Crystal  Symmetry  Case  observed  Theory  Volume [Å^3/atom]
SrMoF6  P312  (11-20) in-plane biaxial strain of +1.6%  -  AM05  16.4
NbZr4Zn3  P4/mmm  -  -  DFT (r2SCAN)  18.9
Nb2C  P-3m1  -2.4% uniaxial deformation along [0001]  -  CHGNet 0.3.0 (machine-learned potential)  14.4
TlAlPAs  P3m1  -  -  MACE-MPA-0 (machine-learned potential)  25.5
Li2TaNbSe6  R3  -  -  MACE-MPA-0 (machine-learned potential)  22.7
CaSn2S3  P-3m1  -  -  PET-MAD-S 1.6 (machine-learned potential)  24.5
SrPtGe3  I4mm  +2.4% uniaxial deformation along [001]  -  WC  20.5
Mg4ZnCu3  P4/mmm  -  -  DFT (LDA)  14.9
LiZrPtIn  F-43m  -  -  DFT (PBEsol)  16.9
B6P2AsSb3  P3m1  -2.4% biaxial strain in the (10-10) plane  -  optPBE-vdW  15.0
MgInCu4  F-43m  -  -  hybrid DFT (HSE06)  14.7
CsK3AuCl3  Pm-3m  (111) in-plane biaxial strain of +1.5%  -  DFT (LDA)  32.9
ordered Sn0.6Ge0.4S2  P-3m1  (0001) in-plane biaxial strain of -2.4%  -  r²SCAN+rVV10  21.1
Ir2CoAl4  R-3m  -  -  hybrid DFT (HSE06)  14.2
VFeO3  R3c  -  -  DFT (r2SCAN)  10.0
Au3AlGa2Se6  C2/m  -  -  PET-OMat-S (machine-learned potential)  24.4
RbAuH3  I4/mmm  -  -  optPBE-vdW  16.8
TaGeSi  Cmmm  -  -  PET-OMat-S (machine-learned potential)  15.6
BSF  P21/m  -  -  rVV10  14.9
HfCuSn  P-6m2  -  -  r²SCAN+rVV10+SOC  18.1
Sc2ZnGa  Fm-3m  -  -  DFT (PBEsol)  18.0
MgSc3Pt2  P4/mmm  -  -  DFT (r2SCAN)  19.2
CsCl-type RbI  Pm-3m  -  RbI (Fm-3m): volume 49.21 Å³/atom (diffraction)  DFT (PBEsol)  41.3
stannite-type Cu2ZnSnS4  -  -  Cu2ZnSnS4 (I-4): volume 20.02 Å³/atom (293 K, diffraction)  DFT (PBEsol)  19.4